First-principles data

Compound	Space group	Theory	ΔH_f [eV per atom]	expt.
HgGa₂Se₂S₂	C2	r2SCAN+rVV10	-0.63	-
Mg₂ZnMoO₆	R3	r2SCAN	-2.37	-
PuGa	Immm	r2SCAN	-0.51	-
Pd₂AuSn	Fm3̄m	r2SCAN	-0.36	-
LiBaCl₃	Pm3̄m	r2SCAN	-2.54	-
Ca₂PuHfN₄	P2/m	r2SCAN	-1.61	-
Ni₂MnGa	Fm3̄m	r2SCAN	-0.38	formation enthalpy -119 kJ/mol (give or take 0.04, by high-temperature direct reaction calorimetry)
Ra2CaSeO6	Fm-3m	r2SCAN	-2.29	-
Sc₂Ni₇	P6₃/mmc	r2SCAN	-0.36	-
MgPd6Si4	P-6m2	r2SCAN	-0.61	-
Ba₂As₂Se₅	Cc	r2SCAN+rVV10	-1.11	-
NiIr2Zn5	I4/mmm	r2SCAN	-0.23	-
La₄Zn₃Ge	P4/mmm	r2SCAN	-0.44	-
Fr₃NpF₆	C2/m	r2SCAN+U	-3.34	-
ScMo	P4/nmm	r2SCAN	0.02	-
WO(PO₄)	C2/c	r2SCAN+U	-2.31	-
Ca₃ZrZn₄	P4/mmm	r2SCAN	-0.22	-
Sc₄Al₃Ge	Pmm2	r2SCAN	-0.53	-
HgThF₆	Fm3̄m	r2SCAN	-3.25	-
LiGeTaO₅	P2₁/c	r2SCAN	-2.52	-
RbMgAcBr₆	P3̄1c	r2SCAN+rVV10	-2.00	-
CaVRu₂	P4/mmm	r2SCAN	-0.04	-
Ba₅Ni	Cm	r2SCAN	0.08	-
Sr₃Ce₂ThP₆	C2/m	r2SCAN+rVV10	-1.54	-
Tm₅NiPb₃	P6₃/mcm	r2SCAN	-0.64	-
C₁₄H₁₈Cl₂N₂Pt	P2₁/c	r2SCAN+rVV10	-0.16	-
BaMgCr₂O₈	P3̄m1	r2SCAN	-2.42	-
Hf₃Co₂Ru	P4/mmm	r2SCAN	-0.55	-
LaPtCuGe₂	I4̄m2	r2SCAN	-0.79	-
ScZn₁₁Ge	C2/m	r2SCAN	-0.08	-
Sc₆AuIn₅	Cmmm	r2SCAN	-0.58	-
WMo₂Cr₃	Cmmm	r2SCAN	0.17	-